First-principles data

- CuInSn [F-43m], (110) surface, 8.9 Å film: GGA-PBEsol surface energy 0.68 J/m²
- kesterite ZnCu<sub>2</sub>GeS<sub>4</sub>, calcium substituting for zinc (CaZn), site fraction 1/5: r2SCAN0 calculated widest gap in the density of states around E<sub>F</sub> 3.070 eV, calculated gap between the highest occupied and lowest unoccupied levels 3.070 eV; vs measured: undoped ZnCu2GeS4 (I-4): band gap = 2.25 eV (single crystal, spectroscopic ellipsometry at room temperature)